Q: What does the study of adsorption in HSE06 (starting from r²SCAN's structures) give for chalcopyrite zinc silicon diphosphide (110)?
A: The CO adsorption energy (HSE06) is -0.33 eV.

Task: estimate the r²SCAN result for Ir2RuCsAs3 (101) (P21/m).
Answer: work function 3.53 eV

Task: estimate the r²SCAN result for Ti2HfSi6 (001) (Cmcm).
Answer: work function 4.48 eV

Q: What does r²SCAN give for the (010) surface of CoSc10AlTa2Nb10O48 (P1) (on: anion)?
A: The anion-site hydrogen adsorption energy ΔE_ads is -1.65 eV.

Task: estimate the r²SCAN result for WLi4O5 (P-1).
Answer: calculated VBM–CBM gap 3.97 eV
Experiment gives it an optical gap of 4.12 eV (powder, absorption onset in UV-Vis diffuse reflectance).

Q: What does r²SCAN+rVV10 give for As17H17S23 (P1)?
A: The crystal density is 2.82 g/cm³, the energy relative to the most stable decomposition products is 25 meV per atom and the E_coh is 2.99 eV per atom.

Task: estimate the r²SCAN+U result for CsRb3V4F12 (Im-3m).
Answer: crystal density 4.57 g/cm³ and energy relative to the most stable decomposition products 3 meV per atom

Q: What does r²SCAN give for rubidium monouranate (Rb2UO4) (I4/mmm)?
A: The weighted surface energy of the Wulff shape is 0.33 J m⁻², the Wulff area ratio A_{hkl}/A_total for the dominant form is 65 %, the flatness of the Wulff construction is 3.34, the elongation of the Wulff polyhedron is 1, the equilibrium morphology sphericity is 0.70 and the energy of formation for a particle 5 nanometres in size is -2.775 eV per atom.

Q: What does r²SCAN+rVV10 give for InRu2Sm3 (131) (Cmcm)?
A: The work function is 3.07 eV.

Q: What does HSE give for CuPo (P63mc)?
A: The calculated VBM–CBM gap is 0.00 eV.

Task: estimate the r²SCAN result for SrMgTe2 (R-3m).
Answer: crystal density 4.80 g/cm³, energy relative to the most stable decomposition products 76 meV per atom and E_coh 3.49 eV per atom

Task: estimate the HSE result for AlLa2N3 (C2/c).
Answer: calculated VBM–CBM gap 2.57 eV

Task: estimate the r²SCAN+rVV10 result for cinnabar-type mercuric selenide (P3221).
Answer: calculated VBM–CBM gap 1.03 eV
Measurements on HgSe (F-43m) find a band gap of 0.0 eV (zero-gap material).

Task: estimate the r²SCAN result for TlAl7Cr8Sb8O48 (Cmm2) (remark: the magnetic order is undecided).
Answer: largest site-resolved magnetic moment 1.75 μB, magnetization 0.19 T and magnetic energy difference ΔE = E_other − EFM (lowest-energy other order) 0.0 meV per magnetic atom

Task: estimate the r²SCAN+rVV10 result for Ir4Si3As2Te3 (Pc).
Answer: magnetization M 0.00 μ_B/atom

Q: What does rev-vdW-DF2 give for La2K2Se3 (R-3m)?
A: The formation energy is -1.62 eV per atom.

Task: estimate the r²SCAN result for Co4La3Si2B2Br (P4/mmm).
Answer: B0 84 GPa

Task: estimate the r²SCAN result for Lu2Ru (I4/mmm).
Answer: formation energy -0.44 eV per atom

Task: estimate the r²SCAN result for SrBa4Ge3 (112) (I4/mcm) (remark: on (112), N next to Ba and Sr, H to Ba and Ge).
Answer: NH3 dissociated-state energy with the fragments next to each other (r2SCAN meta-GGA) -1.51 eV

Task: estimate the r²SCAN result for CoCaSi2 (170) (Cmcm) (spin-unpolarized).
Answer: surface formation energy 1.18 J m⁻²

Q: What does r²SCAN+rVV10 give for Ni14Y21RbSi14Cl14 (R-3)?
A: The B0 is 23 GPa.

Q: What does r²SCAN give for NiPd4Pt2 (I4/mmm)?
A: The G is 74 GPa and the modulus of elasticity is 198 GPa.

Q: What does r²SCAN give for Ta3C2N (10-10) (P63/mmc)?
A: The work function is 3.99 eV.

Q: What does r²SCAN+rVV10 give for YKTe2 (R-3m)?
A: The calculated direct band gap is 2.54 eV and the calculated band gap including spin-orbit coupling is 1.31 eV.

Task: estimate the GGA-PBEsol result for Ti6InGa (Pm-3).
Answer: volume 16.5 Å³/atom

Task: estimate the r²SCAN result for Os4ZrHfSi2 (113) (P4/mmm).
Answer: surface formation energy 2.49 J m⁻²

Task: estimate the HSE result for MnCa3N3 (P63/m).
Answer: magnetization M 0.00 μ_B/atom

Q: What does r²SCAN give for PtHf3Sb7 (Pnma)?
A: The G is 55 GPa and the modulus of elasticity is 139 GPa.

Q: What does r²SCAN+rVV10 give for Tl2Zr3B4 (P-6m2)?
A: The formation energy is -0.72 eV per atom.

Task: estimate the HSE result for W2Se3S (P63/mmc).
Answer: calculated direct band gap 2.02 eV, calculated band gap including spin-orbit coupling 1.71 eV, crystal density 7.83 g/cm³ and energy relative to the most stable decomposition products 1 meV per atom

Q: What does r²SCAN+rVV10 give for the (010) surface of BeP2O6 (C2/m)?
A: The surface formation energy is 0.53 J m⁻².

Q: What does r²SCAN give for cubic MoC (Fm-3m)?
A: The calculated VBM–CBM gap is 0.00 eV.
Experimentally, MoC (Fm-3m) has a band gap of 0 eV (NaCl type, a metal, no gap).